| Crystal | Space group | System | Functional | Result | expt. |
|---|---|---|---|---|---|
| Co2MnN3 | R3m | - | r²SCAN | mean atomic volume 9.4 Å³ per atom | - |
| (100) Ba3SnS surface | Pnma | - | r²SCAN+rVV10 | E_vac − E_VBM 1.84 eV | - |
| vanadium pentoxide (V2O5) | C2 | - | HSE06 | theoretical band gap 2.80 eV | V2O5 (Pmmn): band gap 2.06 eV (powder, diffuse reflectance) |
| PdPt3Pb4 | P-3m1 | (01-11) surface | r²SCAN | surface energy 0.86 J/m² | - |